Rb2AgPS4 in P-1 | HSE06+D3 | computed minimum direct band gap 3.49 eV | D_calc 3.54 g cm⁻³ | E_hull (compound itself excluded from the hull) 3 meV/atom [observed: band gap 2.6 eV (298 K, diffuse reflectance)]
MgBeSn2P4 in I-4 | HSE06+D3 | total magnetic moment per atom 0.00 μB per atom
TaW8 in I4/mmm | vdW-DF-cx | volume per atom 15.9 A^3/atom
Hf4PdC3 in R-3m | Meep, on r²SCAN | WGP extinction ratio at 248 nm 31.8 dB | optical transmission through the wire-grid polarizer (WGP) at 248 nm 44 %